Calculated properties

At the PBE+D3 level, SrAl₃Ga intermetallic in Cmme shows an E_form of -0.30 eV atom⁻¹.

According to BLYP+D3(BJ), Sr₆CGeO₂ in Imm2 has a volume of 23.6 Å3/atom.

According to CHGNet 0.3.0 (machine-learned potential), NaSbTe₂ in R3̄m (+1.2% uniaxial strain along [0001]) has a lowest optical phonon frequency at Γ (imaginary shown as negative) of 36.93 cm⁻¹.

When Li2O (Fm-3m) is measured, the volume is 8.22 Å³/atom (diffraction). At the GGA-PBEsol level, Li2O in Fm-3m shows a volume of 8.4 Å3/atom.

According to PET-MAD-S 1.6 (machine-learned potential), B2 PdIn (+1% biaxial strain in the (001) plane) (remark: without LO-TO splitting) has a highest optical phonon frequency at Γ of 133 cm⁻¹.

At the GGA-PBE level, GeTiO₄ in Cmmm shows a hole effective mass mh* harmonically averaged over directions of 1.766 mₑ, a GH of 118.4 GPa, a Hill-averaged Young's modulus of 299.1 GPa, a Poisson's ratio (Hill) of 0.264 and a polycrystalline P-wave velocity of 8.611 km/s.

At the GGA-PBE level, HfWSiGe in Pmmm shows an incompressibility of 159 GPa.

At the GGA-PBEsol level, IrSi (iridium silicide) in P2₁3 shows a GH of 93.75 GPa, a Hill-averaged Young's modulus of 252.4 GPa, a C11 of 394.5 GPa, a C12 of 212.8 GPa, a C44 of 95.74 GPa and a Poisson's ratio (Hill) of 0.346.